Simulation summary

## WSnO4 [P21/c]
r²SCAN results
cell volume per atom: 14.6 Å^3/atom
experiment: WSnO4 (Pnna): volume 13.65 Å³/atom (diffraction)

## CrSeI [Pmma]
r²SCAN results
cell volume per atom: 26.4 Å^3/atom